DFT results

HSE06 predicts that Ni2PtCo (P4/mmm) (remark: doubtful: the cell isn't fully relaxed) has a softest optical mode frequency at q = 0 (negative if unstable) of 145.7 1/cm.
B3LYP predicts that Cd₃ZnS₄ (#215) (at 1.5 GPa) has a calculated direct band gap of 2.694 eV.
HSE12 gives Ta₄NiPd₅ (#65) an atomic volume of 15.4 Å³ per atom.
PBEsol+DMFT gives TiRhP (#216) a calculated band gap of 0.84 eV.
EV93 predicts that Be₄Si₃CN₈ (#5) has an average electronic part of the relative permittivity of 4.438 and a mean long-wavelength refractive index of 2.107.
MS-PBEl predicts that PdZnAgCu (P4mm) has an atomic volume of 14.2 Å³ per atom.
HSE06 gives HgBe7S5Se3 (P3m1) an average electron effective mass of 0.90 m0.
PBEsol predicts that SnHfO₃ (#160) (biaxial ε∥ = -1.5%, (0001) plane) (remark: without LO-TO splitting) has a highest-frequency Γ mode without LO–TO splitting of 627 1/cm.
r2SCAN gives CoNiCuAl₃ (#156) ((112̄0) biaxial strain, ε∥ = +1.6%, ε⊥ = 0) a mean density of states in a window of roughly ±0.2 eV centred on EF of 0.401 states/eV per atom, a directionally averaged bare plasma frequency of 4.833 eV, a mean ρ0 × λ over crystal directions of 12.69 10⁻¹⁶ Ω m², a strain energy Es of 7.418 meV per atom and a mean in-plane normal stress in the tension-positive convention of 5.924 GPa.
PBEsol gives Co2AgAl2 (C2/m) a unit-cell edge length a of 4.734 Å, a lattice constant b of 2.728 Å, a unit-cell edge length c of 10.44 Å, a crystal density of 6.976 g/cm^3, a nearest-neighbor distance averaged over all atoms of 2.498 Å and an Ag–neighbour distance averaged over the 12 closest atoms of 2.776 Å.
M05 predicts that K₄BeP₂ (#166) has a calculated band gap of 2.91 eV.
PBE0 gives LiAgGa₂Te₄ (#82) a calculated direct band gap of 2.489 eV.
As measured, Ti2Se (Pnnm) has a volume of 16.46 Å³/atom (diffraction). revTPSS predicts that Ti2Se (P63/mmc) has an atomic volume of 17.2 Å³ per atom.
HSE06 gives HfTaZn₂ (#123) (remark: doubtful: it includes the strain energy of another functional's geometry) a formation enthalpy of -0.03 eV atom⁻¹.
PBEsol predicts that ZrGeO₄ (#65) (biaxial ε∥ = -0.75%, (001) plane) has a strain energy Es of 1.646 meV per atom and a mean in-plane normal stress in the tension-positive convention of -2.836 GPa.
PET-OMAD-S (machine-learned potential) gives Pb2HgS2Se (P-3m1) a softest optical mode frequency at q = 0 (negative if unstable) of 45.88 1/cm.